DFT results

Formula  Symmetry  System  Method  Remark  Result  experiment
BaBr2Cl4  C2/m  -  r2SCAN meta-GGA  -  energy of formation -1.26 eV/atom  -
cristobalite-type GeO2  P41212  -  r2SCAN meta-GGA  -  electronic permittivity 2.78; lowest optical vibration 72 cm⁻¹; highest vibration at Γ, with the longitudinal shift 964 cm⁻¹; width of negative permittivity between 770 and 1250 cm⁻¹ 79 cm⁻¹  GeO2 (P42/mnm): electronic permittivity = 4.4 (along c)
PdLi3HF2  R-3m  -  r2SCAN meta-GGA  -  calculated band gap 0.00 eV  -
MoZnO4  I-4  nonmagnetic calculation  r2SCAN meta-GGA  -  energy of formation -1.94 eV/atom  MoZnO4 (P-1): formation enthalpy = -1139.7 kJ/mol, or -1.9687 eV/atom
TlIO3  R3m  -  r2SCAN meta-GGA  -  volume 18.6 Å³/atom  -
V2O5  C2  -  r2SCAN meta-GGA  without LO-TO splitting  top optical phonon 1044 cm-1  V2O5 (layered V2O5 (PDF 41-1426), Pmmn): highest zone-centre phonon = 996 cm⁻¹ (powder, operando Raman spectroscopy)
BaCsP  P4/nmm  -  r2SCAN meta-GGA  -  net moment 0.00 μB/atom  -
ZnKP  P63/mmc  -  HSE06 hybrid DFT  -  calculated least direct gap 1.76 eV  -
TiPtCa2O6  P21/c  -  r2SCAN meta-GGA  without LO-TO splitting  top optical phonon 779 cm-1  -
orthorhombic Ca3AsN  -  -  r²SCAN, of the electrons alone, at long wavelengths  -  refractive index 2.718; birefringence 0.008  -
TcLaSi3  I4mm  -  r2SCAN meta-GGA  -  volume 18.7 Å³/atom  -
AlLiSe2  P3m1  -  DFT (PBE)  -  volume 25.1 Å³/atom  -